First-principles data

compound, space group, case, theory, result, experiment
cubic perovskite KMnF₃, -, -1% equibiaxial strain in (001), GGA-PBEsol, "largest spin moment on one atom 4.360 μB; energy relative to the unstrained cell 1.558 meV/atom; mean in-plane stress, positive in tension -1.454 GPa", "unstrained KMnF3 (perovskite, Pm-3m): ordered moment = 5 μB (for Mn)"
KYVO₄, "Pbcm, no. 57", -, r²SCAN, largest spin moment on one atom 0.950 μB, -
CaTlFeF₆, "P3̄1c, no. 163", -, r²SCAN, largest spin moment on one atom 4.280 μB, -
CaCr₄O₈, "R3̄m, no. 166", using the CaV₄O₈ cell parameters, GGA-PBEsol, largest spin moment on one atom 2.500 μB, -
Ca2MnGeO5, Cm, -, PBE+U, largest spin moment on one atom 4.610 μB, -
AgCrS₂, "R3m, no. 160", -, revPBE, largest spin moment on one atom 2.735 μB, "ordered moment = 2.66 μB (for Cr, 1.5 K, neutron powder diffraction)"
MnCrGe₂, "Fm3̄m, no. 225", -, DFT-LDA, largest spin moment on one atom 1.413 μB, -
MgV₂C₄O₁₂, "C2, no. 5", -, r²SCAN, largest spin moment on one atom 1.870 μB, -
SrMnO3, P63/mmc, on the lattice of BaMnO3, PBEsol+U, largest spin moment on one atom 3.074 μB, "unstrained SrMnO3 (Pm-3m): ordered moment = 2.6 μB (for Mn, 77 K, neutron diffraction)"
Bi₂Cr₂O₇, "Fd3̄m, no. 227", -, r²SCAN, largest spin moment on one atom 3.690 μB, -
Na2NiSi2O6, Fdd2, -, PBE+U, largest spin moment on one atom 1.800 μB, -
MnTe, P63/mmc, at 4 GPa, HSEsol, largest spin moment on one atom 3.488 μB, "MnTe (NiAs type, P63/mmc) at ambient pressure: ordered moment = 5 μB (for Mn)"
VSnS₃Se, "P3m1, no. 156", "uniaxial [11̄00] strain of -3.6%, laterally clamped", PBE+D3(BJ), "largest spin moment on one atom 1.170 μB; energy relative to the unstrained cell 10.13 meV/atom; uniaxial stress, positive in tension -4.533 GPa", -
EuGdBr5, C2/c, -, PBE+U, largest spin moment on one atom 6.860 μB, -
SmYO₂F₂, "R3m, no. 160", -, HSE, largest spin moment on one atom 4.887 μB, -
KFe2F6, C2/c, -, PBE+U, largest spin moment on one atom 4.410 μB, -